Computed values

Crystal  Space group  Theory  Volume [Å³/atom]  experiment
skippenite (Bi2TeSe2)  R-3m  HSE06+D3  28.9  volume 29.43 Å³/atom (diffraction)
Na₃VSe₄  I4̄3m  r2SCAN  24.7  -
Ag6GeO4(SO4)  I41/amd  HSE06  14.6  volume 14.42 Å³/atom (diffraction)
AgBiS  Pnma  r2SCAN+rVV10  27.6  -
Fe₃Al₂Ge  P6₃/mmc  r2SCAN  13.1  -
HfZr₂  P6/mmm  r2SCAN  22.6  -
AgCuInAlTe₄  I4̄  HSE06+D3  29.1  -
YCrB4-type YbAlB₄  -  PBEsol  9.7  volume 9.93 Å³/atom (298 K, diffraction)
NiZn15Sn16Sb16As16  P1  r2SCAN+rVV10  27.7  -
RhAuSn₂  P3̄m1  r2SCAN+rVV10  20.4  -
Li2HgHfF8  I-4  r2SCAN  11.6  -
MgAg₆Al  P4/mmm  r2SCAN  17.0  -
BaY₂S₄  Pnma  HSE06  25.6  -
BaPd3Cu2  P6/mmm  r2SCAN  18.1  -
La₂(CN₂)₃  C2/c  r2SCAN+rVV10  13.8  -
In3Te2  P4/nmm  r2SCAN+rVV10  29.2  -